Within hybrid DFT (HSE06), Sr3Rh7Cu2 [R-3m] (at 10 GPa) is found to have a volume of 16.6 Å³ per atom.
Within BEEF-vdW, GaBPAs [R3m] (+1.2% biaxial strain in the (0001) plane) is found to have a volume of 17.9 Å³ per atom.
Ti5Cu3Pt2 [No. 156] was studied in DFT (r2SCAN), where its volume equals 15.1 Å³ per atom.
Within DFT (PBEsol), NiRuCu6 [No. 123] is found to have a volume of 11.6 Å³ per atom.
Mg4SiGe3N8 [No. 81] was studied in DFT (PBEsol), where its volume equals 11.5 Å³ per atom.
HfTaNbWSi2 [No. 8] was studied in DFT (r2SCAN), where its volume equals 16.2 Å³ per atom.
Within SevenNet-0 (machine-learned potential), LiSeO2F [P21/m] (remark: doubtful: it relaxed to a cell whose proportions differ from the given one's by over 8%) is found to have a volume of 15.3 Å³ per atom.
Within r²SCAN+rVV10, Ga2Te5 [No. 36] is found to have a volume of 32.5 Å³ per atom.
Within DFT (r2SCAN), Ag2AsOF5 [Imm2] (+2% biaxial strain in the (001) plane) is found to have a volume of 17.3 Å³ per atom.
Experimentally, unstrained AgAlTe2 (I-42d) has a volume of 29.31 Å³/atom (diffraction). Within DFT (PBEsol), chalcopyrite AgAlTe2 (+1.5% biaxial strain parallel to (100)) is found to have a volume of 30.1 Å³ per atom.
Within MACE-MPA-0+D3(BJ) (machine-learned potential), CH4N2Se [P-421m] (+1% biaxial strain in the (001) plane) is found to have a volume of 13.6 Å³ per atom.
Within DFT (PBEsol), Mg2Pb5S5Se2 [Cm] (-3% uniaxial strain along [010]) is found to have a volume of 23.7 Å³ per atom.
Within SevenNet-l3i5 (machine-learned potential), Rb2AgHoF6 [No. 87] is found to have a volume of 19.3 Å³ per atom.
When FeBO3 (R-3c) is measured, the volume is 8.95 Å³/atom (diffraction). calcite-type FeBO3 [No. 167] was studied in MACE-MPA-0 (machine-learned potential), where its volume equals 9.3 Å³ per atom.
In experiments on Br (Cmce), the volume is 32.57 Å³/atom (123 K, diffraction). Within DFT (LDA), Br [No. 64] is found to have a volume of 27.5 Å³ per atom.
Within PET-OMat-S (machine-learned potential), Rh2MnIn [P4/mmm] is found to have a volume of 15.5 Å³ per atom.
Ti5W4Ir [No. 123] was studied in PET-OMAD-S (machine-learned potential), where its volume equals 15.3 Å³ per atom.
NiAg2Cu2Ir2 [No. 1] (Cm ordering, 46% unlike pairs) was studied in MACE-MPA-0 (machine-learned potential), where its volume equals 14.3 Å³ per atom.
Within DFT (PBEsol), Nb2PtLi3 [No. 25] is found to have a volume of 15.6 Å³ per atom.
GaAl3P2As2 [Cmm2] was studied in GFN1-xTB (tight binding), where its volume equals 21.8 Å³ per atom.
Within DFT (r2SCAN), AgTeS2 [Pmn21] (at 3 GPa) is found to have a volume of 22.8 Å³ per atom.
Si5Ge6C [No. 156] (uniaxially strained by -0.75% along [0001]) was studied in DFT (PBEsol), where its volume equals 19.8 Å³ per atom.
Hf3PtS6Se2 [No. 156] was studied in r²SCAN+rVV10, where its volume equals 22.5 Å³ per atom.
Fe6Co2Pt3Ni [Amm2] (+0.75% biaxial strain in the (100) plane) was studied in EAM (force field), where its volume equals 12.0 Å³ per atom.
Within DFT (PBEsol), Sr2Pd2Ag [C2/c] is found to have a volume of 23.5 Å³ per atom.
CrAl12 [No. 204] was studied in DFT (r2SCAN), where its volume equals 15.9 Å³ per atom.
CoNiPt2 [No. 2] was studied in PET-OMat-S (machine-learned potential), where its volume equals 13.4 Å³ per atom.
Mg2Cd2ZnSe5 [No. 160] was studied in DFT (PBEsol), where its volume equals 20.8 Å³ per atom.
Within DFT (PBEsol), Ti2CuAl [P21/m] (-1.2% uniaxial strain along [100]) is found to have a volume of 14.9 Å³ per atom.
PtPd2Cu9 [No. 123] (uniaxially strained by -3% along [100]) was studied in DFT (PBEsol), where its volume equals 12.2 Å³ per atom.
Within hybrid DFT (HSE06), Hf2Mg2C [No. 166] is found to have a volume of 19.9 Å³ per atom.
rock-salt InSe [Fm-3m] was studied in SCAN+rVV10, where its volume equals 24.9 Å³ per atom.